First-principles data

When GeBi3SbS7 in P3m1 (-3% biaxial strain in the (0001) plane) is calculated with LDA, the strain energy is 15.04 meV per atom and the average in-plane stress (σ_xx + σ_yy)/2 (tensile > 0) is -3.571 GPa.
When TaCrN2 in P4/mmm, No. 123 (+4.5% biaxial strain in (001), no Poisson relaxation) is calculated with LDA, the magnetization M is 0.63 Bohr magnetons per atom.
When GaAlBi2 in Cm, No. 8 is calculated with MACE-MPA-0 (machine-learned potential), the average volume per atom is 33.0 Å³/atom.
We ran SevenNet-0+D3(BJ) (machine-learned potential) on HfZrO4 in Pmmn and found that its ΔE_f is -3.51 eV atom⁻¹.
We ran PET-OMat-S (machine-learned potential) on cubic InN (-1% [111] uniaxial strain) and found that its strain energy is 1.000 meV per atom and its axial stress under uniaxial loading (tensile positive) is -1.963 GPa.
We ran PBE+U+D3(BJ)-ATM on BaSc2SnO6 in R32 and found that its min. optical phonon freq. at Γ (imag. as negative) is -168.7 cm-1.
When TaWMo2 in P2/m (+1% biaxial strain in the (001) plane) is calculated with EAM (force field), the average volume per atom is 16.4 Å³/atom.
We ran LDA on NaPO3 in R3m, No. 160 and found that its average volume per atom is 13.2 Å³/atom. Experimentally, NaPO3 (P21/c) has a volume of 13.12 Å³/atom (diffraction).
We ran GGA-PBE on AlSc4InN6 in C2/m (remark: doubtful: it includes the strain energy of another functional's geometry) and found that its ΔE_f is -1.59 eV atom⁻¹.
When Sr2Zr2OSe5 in Amm2, No. 38 (at 4.5 gigapascals) is calculated with SevenNet-l3i5+D3(BJ) (machine-learned potential), the average volume per atom is 23.3 Å³/atom.
When GaAl3AsSb3 in Cm, No. 8 is calculated with GGA-PBEsol, the average volume per atom is 27.5 Å³/atom.
When a 2D slab of ZrSnSe4 (uniaxially strained in-plane by +0.5%, normal to a shortest lattice vector) is calculated with GGA-PBEsol, the in-plane transverse strain is -0.112 %.
We ran GW (G0W0 from PBE) on Be3ZnO4 in I-42m, No. 121 (under biaxial strain of +1.5% in the (001) plane) and found that its computed band-gap energy is 6.77 eV.
When VTiNbO6 in Cm, No. 8 (under biaxial strain of -3% in the (001) plane) is calculated with r²SCAN, the magnetization M is 0.22 Bohr magnetons per atom.
We ran Tersoff (force field) on GeSi3 in C2/m (at 1 GPa) and found that its average volume per atom is 20.4 Å³/atom.
When LiOsO3 in R-3c, No. 167 (under biaxial strain of -1.5% in the (0001) plane) is calculated with GGA-PBE, the electronic density of states near the Fermi level (within about 0.2 eV) is 0.566 states/eV per atom, the strain energy is 4.434 meV per atom and the average in-plane stress (σ_xx + σ_yy)/2 (tensile > 0) is -4.399 GPa.
When Sc2InGaN4 in P21/m, No. 11 (under biaxial strain of -0.8% in the (001) plane) is calculated with GGA-PBEsol, the maximum first-shell In–neighbour separation r_max is 2.312 Å and the ε_⊥ (normal to the (001) plane) is 0.407 %.
When Co2Ag3Cu11 in P3m1, No. 156 (-0.8% [0001] uniaxial strain) is calculated with MACE-MPA-0 (machine-learned potential), the average volume per atom is 13.1 Å³/atom.
When AlB2P2Sb in P3m1 is calculated with GGA-PBE, the effective mass of electrons is 0.35 mₑ.
When Sc2Te3 in R-3m, No. 166 is calculated with GW (G0W0 from PBE), the computed band-gap energy is 0.94 eV.
When NaTaSeS in P-6m2, No. 187 is calculated with MS2 (remark: doubtful), the hole conductivity effective mass (directional harmonic mean) is 0.490 mₑ.
We ran r2SCAN+rVV10 on Hg2ZnS2Se in P3m1, No. 156 and found that its computed band-gap energy is 0.00 eV.
When Na4NiFe2O6 in C2/m, No. 12 is calculated with r²SCAN, the magnetization M is 0.00 Bohr magnetons per atom.
When bcc Mo is calculated with GGA-PBE, the elastic tensor component C44 is 101.1 GPa. When it is measured, the C44 is 110 GPa (bcc).